As measured, Al2O3 (R-3c) has a refractive index of 1.76 (corundum, average value) and a size of the birefringence of 0.008 (corundum, single crystal, visible). r2SCAN+D3 predicts that alpha-Al2O3 (R-3c) (remark: of the electrons alone, at long wavelengths) has a RI of 1.75 and a birefringence Δn of 0.00898. HSEsol predicts that C15 TaV2 (Fd-3m) has a magnetic moment of 0.16 μB/atom. revTPSS predicts that orthorhombic Nb2C (Pnma) has a V/N of 13.9 A^3/atom. Experiment gives CuCrO2 (R-3m) a bulk modulus of 156.7 GPa (powder, high-pressure X-ray diffraction). PBE+D3 gives rhombohedral CuCrO2 (R-3m) a B0 of 155 GPa. RPBE predicts that cubic USi3 (Pm-3m) has a magnetic moment of 0.00 μB/atom. In the lab, GaAs (F-43m) shows a shear modulus of 48.8 GPa (zincblende, isotropic polycrystal average), a Young's modulus of 120.4 GPa (zincblende, isotropic polycrystal average), a Poisson's ratio of 0.24, a C11 of 119 GPa (cubic, 298 K) and a C12 of 53.2 GPa. HSEsol gives GaAs a G_iso of 49.5 GPa, a tensile modulus (isotropic) of 123 GPa, an orientation-averaged Poisson's ratio of 0.237, a C11 of 124 GPa, a C12 of 54.7 GPa and a C13 of 54.7 GPa. In the lab, PtGe (Pnma) shows a formation enthalpy of -90.79 kJ/mol (direct synthesis calorimetry). r2SCAN-L predicts that MnP-type PtGe (Pnma) has a formation energy per atom of -0.41 eV atom⁻¹. Experiment gives BaB6 (Pm-3m) a volume of 11.11 Å³/atom (diffraction). DFT-PBE predicts that cubic BaB6 (Pm-3m) has a V/N of 11.1 A^3/atom. As measured, ZnTe (F-43m) has a formation enthalpy of -119 kJ/mol (at 298 K). HSEsol gives ZnTe (F-43m) a formation energy per atom of -0.58 eV atom⁻¹. DFT-r2SCAN predicts that K3Cr2P3S12 (P21/c) has a unit-cell parameter a of 9.885 Å, a b lattice parameter of 12.411 Å, a lattice parameter c of 19.444 Å and an angle between the a and c axes of 113.83 deg. In experiments on Cs3As (P63cm), a = 10.783, c = 11.147 Å (293 K, diffraction). RPBE predicts that hexagonal Cs3As (P6_3cm) has a unit-cell parameter a of 11.494 Å and a lattice parameter c of 11.746 Å. Experiment gives BaSnS2 (P21/c) a band gap of 2.4 eV (monoclinic). B3LYP predicts that BaSnS2 (P21/c) has a calculated energy gap of 2.64 eV.